Calculated properties

DFT (PBEsol) run on MnCl2 [C2/m], -3% biaxial strain in the (001) plane finished: net magnetization = 0.00 Bohr magnetons per atom
MACE-MPA-0+D3(BJ) (machine-learned potential) run on tungsten disulfide [P6_3/mmc, no. 194], biaxial ε∥ = -1.2%, (0001) plane finished: mean atomic volume = 17.6 A^3/atom [experiment: unstrained WS2 (P63/mmc): volume 17.68 Å³/atom (diffraction)]
r2SCAN+rVV10 run on Bi1 Nb1 O6 Pb2 [Amm2, no. 38], fixed Ba2BiNbO6 cell finished: directionally averaged hole effective mass (harmonic mean) = 0.593 m_e
PET-MAD-S 1.6+D3(BJ) (machine-learned potential) run on titanium dioxide [Fd-3m, no. 227] finished: mean atomic volume = 24.1 A^3/atom [experiment: TiO2 (P42/mnm): volume 10.41 Å³/atom (diffraction)]
DFT (PBE) run on Li2Cu [R3m] finished: average vF = 8.291 10⁵ m/s
SevenNet-0 (machine-learned potential) run on Bi2 Ge1 S2 Te2 [I-4m2, no. 119] finished: formation energy = -0.14 eV/atom
SCAN run on Cd1 S1 Se1 Sn1, two-dimensional crystal, +1.6% equibiaxial in-plane strain (remark: doubtful) finished: electron affinity = 3.52 eV
PBE+U+D3(BJ) run on Sr2CuTeO6 [I4/m] finished: net magnetization = 0.10 Bohr magnetons per atom
DFT (PBE) run on Al1 In1 Se3 [R-3, no. 148] finished: theoretical lowest direct band-gap energy E_dir = 0.426 eV
DFT (r2SCAN) run on TaZn2 [Fd-3m], on the lattice of MgZn2 finished: density of electronic states g(E) within roughly 0.2 eV on either side of the Fermi level = 0.427 states/eV per atom
WC run on Co3 Rh3 W2 [Amm2, no. 38] finished: theoretical VBM–CBM gap = 0.00 eV
PET-OMAD-S (machine-learned potential) run on YSb3Te6, sheet finished: formation energy = -0.41 eV/atom
DFT (PBE) run on Cd1 Mg3 S2 Se2 [P3m1, no. 156], at 8 GPa finished: G_VRH = 10.29 GPa, VRH-averaged elastic modulus E = 29.61 GPa, elastic constant C11 = 96.63 GPa, elastic constant C12 = 77.11 GPa, elastic constant C13 = 67.66 GPa
r2SCAN+rVV10 run on O7 Os1 Sr3 Zr1 [I4mm, no. 107] (remark: doubtful) finished: highest spin moment of any atom = 0.957 μ_B
WC run on rutile-type zirconia [P4_2/mnm, no. 136] finished: theoretical VBM–CBM gap = 3.59 eV [experiment: ZrO2 (phase not stated): band gap 5.8 eV]
rev-vdW-DF2 run on N4 Nb2 Ta1 Zr1 [P3m1, no. 156] finished: density of electronic states g(E) within roughly 0.2 eV on either side of the Fermi level = 0.266 states/eV per atom
MACE-MPA-0 (machine-learned potential) run on Mg2InAlO5 [P63/mmc] (remark: without LO-TO splitting) finished: highest-frequency Γ mode without LO–TO splitting = 699 cm^-1
DFT (PBEsol) run on Hg1 Mn3 S2 Te2 [P3m1, no. 156] finished: density ρ = 5.448 g/cm^3, nearest-neighbor distance averaged over all atoms = 2.499 Å, unit-cell parameter a = 4.181 Å, lattice constant c = 13.79 Å, average Mn-site bond length (4 nearest neighbors) = 2.548 Å
RPBE run on wurtzite InAs [P63mc] (remark: doubtful) finished: G_VRH = 23.66 GPa, VRH-averaged elastic modulus E = 60.31 GPa, elastic constant C11 = 78.73 GPa, elastic constant C12 = 32.59 GPa, elastic constant C13 = 21.74 GPa, elastic constant C33 = 91.99 GPa [experiment: InAs (F-43m): shear modulus 28 GPa, Young's modulus 74 GPa]
DFT (PBEsol) run on B1 Co1 Ni1 [Fmmm, no. 69] finished: net magnetization = 0.18 Bohr magnetons per atom
PET-OMat-S (machine-learned potential) run on CdZn3S4 [Pm], -2.4% biaxial strain in the (100) plane finished: strain energy per atom = 9.913 meV atom⁻¹, average in-plane stress (tensile positive) = -3.159 GPa
DFT (PBEsol) run on orthorhombic ruthenium diboride, -0.8% uniaxial deformation along [100] finished: density of electronic states g(E) within roughly 0.2 eV on either side of the Fermi level = 0.203 states/eV per atom, strain energy per atom = 0.662 meV atom⁻¹, uniaxial tensile stress (negative in compression) = -3.205 GPa
DFT (r2SCAN) run on Mg3 Zn1 [P6_3/mmc, no. 194], fixed ZnPb3 cell finished: theoretical VBM–CBM gap = 0.00 eV
DFT (PBEsol) run on Al1 Bi2 Ga1 [P-4m2, no. 115] finished: theoretical VBM–CBM gap = 0.00 eV